First-principles data

LDA predicts that MgScZn$_{3}$ [Cmcm, No. 63] (remark: doubtful: it includes the strain energy of another functional's geometry) has a formation energy of -0.27 eV per atom.
PBEsol gives HfTa$_{2}$Si$_{2}$ [P4/mbm, No. 127] a formation energy of -0.71 eV per atom.
PBEsol gives ordered Sr$_{2}$InAu$_{3}$Sn$_{1.5}$Ge$_{2.5}$ [Fmm2, No. 42] a formation energy of -0.52 eV per atom.
In the lab, PtSi (Pnma) shows a formation enthalpy of -120 kJ/mol (298.15 K). r2SCAN+SOC gives orthorhombic PtSi (remark: doubtful: it includes the strain energy of another functional's geometry) a formation energy of -0.66 eV per atom.
HSE06 predicts that IrCo$_{2}$NiGa$_{4}$ [R-3m, No. 166] (remark: doubtful: it includes the strain energy of another functional's geometry) has a formation energy of -0.43 eV per atom.
PBEsol predicts that ordered Ge$_{2}$Sn$_{1.5}$Si$_{1.5}$C$_{3}$ [Cm, No. 8] has a formation energy of 0.48 eV per atom.
HSE06 predicts that Sc$_{4}$Cu$_{3}$AgO$_{8}$ [R-3m, No. 166] has a formation energy of -2.53 eV per atom.
In the lab, BaSO4 (Pnma) shows a formation enthalpy of -1465 kJ/mol (barite, 298 K). LDA predicts that BaSO$_{4}$ [Pnma, No. 62] (remark: doubtful: it includes the strain energy of another functional's geometry) has a formation energy of -2.65 eV per atom.